crystal, symmetry, theory, volume [Å³ per atom], measured
Sc2BaSnO6, "R3, No. 146", LDA, 13.0, -
PbSnTe2, "R-3m, No. 166", LDA, 31.3, -
Hg2SeTe, "R3m, No. 160", LDA, 25.0, -
Ru3CdSiGe, "I4/mmm, No. 139", PBEsol, 14.0, -
Li2CaI4, "C2/m, No. 12", r²SCAN+D3(BJ)-ATM, 35.8, -
Ga3AlN4, "R3m, No. 160", r²SCAN+rVV10, 11.1, -
CuO, F-43m, HSE06, 11.2, CuO (C2/c): volume 10.13 Å³/atom (diffraction)
WOCl4, P-1, r²SCAN+D3(BJ), 24.1, WOCl4 (I4): volume 23.94 Å³/atom (diffraction)